Formula  Symmetry  observed  Functional  Remark  Total (electronic + ionic) dielectric constant
rocksalt LiCl  Fm-3m, cubic  static permittivity = 11.95 (tabulated)  PBE+D3  -  11.1
LiGaO2  Pna21  static permittivity = 8.5 (for longitudinal-wave transducer element)  LDA  -  6.8
rocksalt CoO  Fm-3m, cubic  static permittivity = 13.4 (at 450 MHz)  r2SCAN+D3, with HSE06's ε∞  D3 may have made this false  14.4
double perovskite Ba₂GdNbO₆  I4/m, tetragonal  static permittivity = 40 (Hakki-Coleman resonator)  r2SCAN, with HSE06's ε∞  -  46.2
rutile MnF₂  -  -  B3LYP  -  7.7
double perovskite Sr₂YNbO₆  -  static permittivity = 32 (ceramic, microwave frequency)  B3LYP  -  33.1
BaTe4O9  C2/c  BaTe4O9 (monoclinic): static permittivity = 17.5 (ceramic, microwave)  PBE+D3  -  19.4
rutile SnO2  P42/mnm  static permittivity = 9 (ceramic)  r2SCAN  -  11.1
chalcopyrite ZnSiAs₂  -  -  HSEsol  -  11.8
tetragonal ZrO₂  P4₂/nmc, tetragonal  static permittivity = 26 (tetragonal, ceramic, 298 K, at 100 kHz)  PBEsol  -  51.7
triclinic BaZnP₂O₇  P-1, triclinic  -  LDA  -  9.1
scheelite-type PbWO4  I41/a  static permittivity = 21.4 (ceramic, microwave frequency)  PBE+U  -  30.2
monoclinic ZnWO₄  P2/c, monoclinic  static permittivity = 15 (microwave permittivity)  PBE0  -  18.1
ZnCr2O4  Fd-3m  -  r2SCAN+U, with HSE06's ε∞  -  9.2
spinel CdCr₂S₄  -  static permittivity = 9.66 (spinel, 79 K)  revPBE+D3  D3 may have made this false  12.9
kotoite-type Mg₃(BO₃)₂  -  static permittivity = 7.2 (powder, microwave dielectric measurement)  revPBE  -  8.1